{"formula": "D019 Ni3In", "case": "-2.4% [0001] uniaxial strain, lateral dimensions fixed", "xc": "HSE06", "remark": "doubtful: the cell isn't fully relaxed", "theoretical band gap [eV]": 0.00, "observed": "unstrained Ni3In (P63/mmc): band gap = 0 eV (a metal, no gap)"}
{"formula": "LaRu2In2B", "sg": "P4/mmm", "xc": "r²SCAN+SOC", "density of states within about 0.2 eV of the Fermi level [states/eV per atom]": 0.336}
{"formula": "Cu4Sb4Se3STe4", "sg": "Pm", "xc": "r²SCAN+D3(BJ)", "shortest distance from Te to its first shell of neighbours [Å]": 2.578, "longest distance from Te to its first shell of neighbours [Å]": 2.637}
{"formula": "BaCu2Si", "sg": "R3m", "xc": "MACE-MPA-0 (machine-learned potential)", "remark": "without LO-TO splitting", "highest zone-center phonon frequency [cm⁻¹]": 252}
{"formula": "HfMgTi2Sb2", "sg": "I4mm", "xc": "vdW-DF-C09", "volume [Å³ per atom]": 20.8}
{"formula": "InGa4P3Sb2", "sg": "Imm2", "case": "uniaxially strained by +0.8% along [001]", "xc": "SevenNet-0 (machine-learned potential)", "energy relative to the unstrained cell [meV/atom]": 0.250, "uniaxial stress, positive in tension [GPa]": 0.393}
{"formula": "TiC", "sg": "P63/mmc", "xc": "PET-MAD-S 1.6 (machine-learned potential)", "volume [Å³ per atom]": 10.8, "observed": "TiC (Fm-3m): volume = 10.13 Å³/atom (diffraction)"}
{"formula": "UFeGa5", "sg": "P4/mmm", "case": "+3% uniaxial strain along [110]", "xc": "optB88-vdW", "net magnetic moment [μB per atom]": 0.00}
{"formula": "Mn2ReAl5", "sg": "Amm2", "xc": "PBEsol", "volume [Å³ per atom]": 13.8}
{"formula": "Ga5Al3Te3Se5", "sg": "P3m1", "case": "at 0.5 GPa", "xc": "evGW0@r²SCAN", "theoretical band gap [eV]": 1.42}
{"formula": "LaNi7O12", "sg": "Im-3", "case": "at 9 GPa", "xc": "BEEF-vdW", "density of states within about 0.4 eV of the Fermi level [states/eV per atom]": 0.571, "spin polarisation near the Fermi level [%]": -24.22, "largest spin moment on one atom [μB]": 0.540}
{"formula": "HgGe2O5", "sg": "P-1", "xc": "TPSSh", "theoretical band gap [eV]": 2.01}
{"formula": "TiPtGe", "sg": "P2_1/m", "xc": "PBEsol", "remark": "without LO-TO splitting", "highest zone-center phonon frequency [cm⁻¹]": 324}
{"formula": "BaPd", "sg": "Pnma", "case": "lattice parameters set to BaAu values", "xc": "PBEsol", "mean distance to the nearest neighbour [Å]": 3.039, "mean distance from the Pd site to its 9 nearest neighbours [Å]": 3.278}
{"formula": "Pt2PdMn3", "sg": "P3m1", "case": "FM ordering", "xc": "HSE06", "remark": "doubtful", "volume [Å³ per atom]": 16.0}
{"formula": "FeAs", "sg": "I4_1md", "xc": "MS1", "formation energy [eV per atom]": -0.04, "observed": "FeAs (westerveldite, Pnma): formation enthalpy = -43.51 kJ/mol (298.15 K)"}
{"formula": "AuSnBi", "sg": "P-43m", "xc": "LAK", "volume [Å³ per atom]": 29.7}
{"formula": "Ti2SnN", "sg": "P6_3/mmc", "case": "biaxial ε∥ = +2%, (0001) plane", "xc": "PBEsol", "volume [Å³ per atom]": 14.5}
{"formula": "In3Al2As2Sb3", "sg": "R3m", "case": "-3% biaxial strain in the (0001) plane, other dimensions held", "xc": "r²SCANh", "theoretical smallest direct gap [eV]": 0.365}
{"formula": "TaMnIr2", "sg": "P4/mmm", "case": "↑↑↓ spin order", "xc": "OFR2", "remark": "doubtful", "energy relative to the parallel start [meV per Mn atom]": 41.01}
{"formula": "Ca2LaYIn4Si4", "sg": "C2/m", "xc": "PBEsol", "bulk modulus [GPa]": 56}
{"formula": "NaScAg2Cl6", "sg": "R3", "xc": "PBEsol", "volume [Å³ per atom]": 23.1}
{"formula": "MnPtNi2N", "sg": "P4/mmm", "case": "spin spiral, turn angle 120°", "xc": "WC", "theoretical band gap [eV]": 0.00}
{"formula": "Fe2CoPdNi4", "sg": "P4/mmm", "xc": "SevenNet-0 (machine-learned potential)", "volume [Å³ per atom]": 11.6}
{"formula": "KAlF4", "sg": "P4/mbm", "xc": "PBEsol", "highest zone-centre vibration of the computed cell [cm⁻¹]": 653.7}
{"formula": "ilmenite CdSnO3", "case": "uniaxially strained by -2.4% along [1-100]", "xc": "evGW@r²SCAN", "theoretical band gap [eV]": 3.09, "observed": "unstrained CdSnO3 (ilmenite, R-3): band gap = 3.07 eV"}
{"formula": "RbVBr6", "sg": "F-43m", "case": "uniaxially strained by +4.5% along [001]", "xc": "PET-OMat-S+D3(BJ) (machine-learned potential)", "energy relative to the unstrained cell [meV/atom]": 1.395, "uniaxial stress, positive in tension [GPa]": 0.286}
{"formula": "Ca2Zr2S3O3", "sg": "Fmm2", "xc": "PBEsol", "mean electron effective mass [electron masses]": 0.45}
{"formula": "Sc4BiTe3", "sg": "Pmmm", "xc": "vdW-DF3-opt1", "theoretical band gap [eV]": 0.00}
{"formula": "Rh2Mg2Sn", "sg": "P-3m1", "xc": "rev-vdW-DF2", "density of states within about 0.2 eV of the Fermi level [states/eV per atom]": 0.461}
{"formula": "double perovskite Ba2LuRuO6", "case": "initially in the Fm-3m phase", "xc": "PBEsol", "net magnetic moment [μB per atom]": 0.29}
{"formula": "Mn4Fe2GeSi", "sg": "P-4m2", "case": "-1.2% biaxial strain in the (001) plane", "xc": "PBEsol", "remark": "doubtful", "density of states within about 0.2 eV of the Fermi level [states/eV per atom]": 0.405, "spin polarisation near the Fermi level [%]": 63.23, "largest spin moment on one atom [μB]": 2.345, "energy relative to the unstrained cell [meV/atom]": 3.564, "mean in-plane stress, positive in tension [GPa]": -4.317}